- rhombohedral perovskite potassium niobium oxide, biaxial ε∥ = +0.8%, (0001) plane: DFT-LDA lowest q = 0 optical phonon frequency ν_opt (minus sign if imaginary) 122.7 cm⁻¹
- HfSnO4 in Cmmm, +2.4% uniaxial strain along [001], other dimensions held: PET-MAD-S 1.6+D3(BJ) (machine-learned potential) lowest q = 0 optical phonon frequency ν_opt (minus sign if imaginary) 117.2 cm⁻¹
- spinel disodium molybdate, ε_[001] = +1%, uniaxial: r2SCAN meta-GGA lowest q = 0 optical phonon frequency ν_opt (minus sign if imaginary) 117.3 cm⁻¹, average high-frequency dielectric constant 2.800, mean long-wavelength refractive index 1.673, ne − no 0.005 [experimental value: unstrained Na2MoO4 (Fd-3m): refractive index 1.714 (powder, at 589 nm, grain immersion)]
- Mg2CdZnO4 in Pm, -2% biaxial strain in the (001) plane: GGA-PBEsol lowest q = 0 optical phonon frequency ν_opt (minus sign if imaginary) 66.63 cm⁻¹
- YHfNO2 in Pmma: MACE-MPA-0 (machine-learned potential) lowest q = 0 optical phonon frequency ν_opt (minus sign if imaginary) -277.8 cm⁻¹
- In2GaAlSb4 in Pm: GGA-PBEsol lowest q = 0 optical phonon frequency ν_opt (minus sign if imaginary) 30.20 cm⁻¹
- hexagonal Na3Sb in P63/mmc, -0.8% biaxial strain in the (0001) plane: RPBE lowest q = 0 optical phonon frequency ν_opt (minus sign if imaginary) 46.75 cm⁻¹
- zinc silicon nitride (ZnSiN2) in R3m: PBE+D3(BJ) lowest q = 0 optical phonon frequency ν_opt (minus sign if imaginary) 163.8 cm⁻¹
- WSiGe in P3212, +1.5% [0001] uniaxial strain, lateral dimensions fixed: r2SCAN meta-GGA lowest q = 0 optical phonon frequency ν_opt (minus sign if imaginary) 124.6 cm⁻¹
- SnNbH4 in R-3m: PET-OMat-S (machine-learned potential) lowest q = 0 optical phonon frequency ν_opt (minus sign if imaginary) -64.75 cm⁻¹
- TiWIn6 in C2/m: PET-OMat-S (machine-learned potential) lowest q = 0 optical phonon frequency ν_opt (minus sign if imaginary) 52.16 cm⁻¹
- ScAlB2N4 in Pm, constrained to the GaAlB2N4 lattice: GGA-PBE lowest q = 0 optical phonon frequency ν_opt (minus sign if imaginary) 190.1 cm⁻¹, average high-frequency dielectric constant 6.225, mean long-wavelength refractive index 2.495
- InGa3Al2N6 in P-4m2, -2.25% biaxial strain in the (110) plane: PET-OMat-S (machine-learned potential) lowest q = 0 optical phonon frequency ν_opt (minus sign if imaginary) 94.04 cm⁻¹
- SnSiO4 in Ima2: MACE-MPA-0 (machine-learned potential) lowest q = 0 optical phonon frequency ν_opt (minus sign if imaginary) -124.1 cm⁻¹
- TiV2RuO6 in R3: MACE-MPA-0 (machine-learned potential) lowest q = 0 optical phonon frequency ν_opt (minus sign if imaginary) 160.8 cm⁻¹
- TaNbN2 in P-6: MACE-MPA-0 (machine-learned potential) lowest q = 0 optical phonon frequency ν_opt (minus sign if imaginary) -41.79 cm⁻¹
- SrMgCuP2 in P3m1: MACE-MPA-0 (machine-learned potential) lowest q = 0 optical phonon frequency ν_opt (minus sign if imaginary) 89.43 cm⁻¹
- PbSn in P63/mmc: PET-MAD-S 1.6 (machine-learned potential) lowest q = 0 optical phonon frequency ν_opt (minus sign if imaginary) 40.02 cm⁻¹
- Na2NiAlF7 weberite: GGA-PBEsol lowest q = 0 optical phonon frequency ν_opt (minus sign if imaginary) 19.91 cm⁻¹
- Li2AgH3 in C2/m: SevenNet-0+D3(BJ) (machine-learned potential) lowest q = 0 optical phonon frequency ν_opt (minus sign if imaginary) 66.92 cm⁻¹
- Pt2NCl in P-4m2, biaxial ε∥ = -0.8%, (001) plane: GGA-PBEsol lowest q = 0 optical phonon frequency ν_opt (minus sign if imaginary) 101.5 cm⁻¹
- Li2FeO2 in P-3m1: CHGNet 0.3.0 (machine-learned potential) lowest q = 0 optical phonon frequency ν_opt (minus sign if imaginary) 169.2 cm⁻¹
- Mo2MnFe in P4/mmm: MACE-MPA-0 (machine-learned potential) lowest q = 0 optical phonon frequency ν_opt (minus sign if imaginary) 108.8 cm⁻¹
- HgZn2SeTe2 in P3m1, biaxial ε∥ = +3%, (10-10) plane: PET-OMAD-S (machine-learned potential) lowest q = 0 optical phonon frequency ν_opt (minus sign if imaginary) 28.28 cm⁻¹
- lutetium scandium oxide (LuScO3) in P3m1: GGA-PBE lowest q = 0 optical phonon frequency ν_opt (minus sign if imaginary) 136.7 cm⁻¹
- rutile stannic oxide, biaxial ε∥ = -1.2%, (110) plane: r2SCAN+D3(BJ) lowest q = 0 optical phonon frequency ν_opt (minus sign if imaginary) 93.24 cm⁻¹
- mercurous oxide (Hg2O) in Pn-3m, constrained to the Ag2O lattice: GGA-PBE lowest q = 0 optical phonon frequency ν_opt (minus sign if imaginary) -90.71 cm⁻¹
- TaRuGe in P4/nmm: MACE-MPA-0 (machine-learned potential) lowest q = 0 optical phonon frequency ν_opt (minus sign if imaginary) 73.24 cm⁻¹
- ScInN2 in P4/mmm, ε_[110] = -0.5%, uniaxial: PET-MAD-S 1.6 (machine-learned potential) lowest q = 0 optical phonon frequency ν_opt (minus sign if imaginary) 167.7 cm⁻¹
- Fe2CoPt2Ni3 in Pmm2: EAM (force field) lowest q = 0 optical phonon frequency ν_opt (minus sign if imaginary) 93.59 cm⁻¹
- Tl2LiSbI6 in Fm-3m: GGA-PBEsol lowest q = 0 optical phonon frequency ν_opt (minus sign if imaginary) -41.93 cm⁻¹, average high-frequency dielectric constant 6.527, mean long-wavelength refractive index 2.555, ne − no 0.000
- CO2 in P43212: GGA-PBEsol lowest q = 0 optical phonon frequency ν_opt (minus sign if imaginary) 159.3 cm⁻¹, average high-frequency dielectric constant 3.309